Calculated properties

Q: What does HSE06+D3 give for C8H12N4 (No. 2) (+1.2% axial strain in the [001] direction)?
A: The V/N is 9 Å3/atom.
Experiment gives unstrained C8H12N4 (P-1) a volume of 9.86 Å³/atom (183 K, diffraction).

Q: What does DFT (r2SCAN) give for rock-salt aluminium nitride (-3% axial strain in the [110] direction)?
A: The theoretical direct gap Eg,dir is 6.746 eV.
Experiment gives AlN (F-43m) a smallest direct gap of 5.93 eV (film, spectroscopic ellipsometry).

Q: What does DFT (r2SCAN) give for LiAgPb2S3 (Cm) (remark: without LO-TO splitting)?
A: The highest-frequency Γ mode without LO–TO splitting is 387 cm-1.

Q: What does PET-MAD-S 1.6 (machine-learned potential) give for CaCdCu4O6 (Pmm2)?
A: The V/N is 12 Å3/atom.

Task: estimate the SevenNet-0 (machine-learned potential) result for nickelic oxide (Ni2O3) (No. 206).
Answer: isotropic aggregate VP 5.412 km s⁻¹, transverse sound velocity vt of the polycrystalline aggregate 2.562 km s⁻¹ and ΘD (elastic) 399.1 K

Q: What does DFT (r2SCAN) give for Ti5C2N3 (No. 71) (biaxially strained by -3% in the (001) plane)?
A: The D(E) averaged from about 0.2 eV below to about 0.2 eV above EF is 0.336 states/eV per atom, the E_strained − E_unstrained is 36.64 meV/atom and the mean in-plane normal stress in the tension-positive convention is -20.92 GPa.

Q: What does optB88-vdW give for YFeIrSi2 (No. 119) (biaxially strained by -1% in the (001) plane)?
A: The D(E) averaged from about 0.2 eV below to about 0.2 eV above EF is 0.467 states/eV per atom.

Task: estimate the hybrid DFT (HSE06) result for W5Al2CN2 (No. 166).
Answer: theoretical band gap 0.0 eV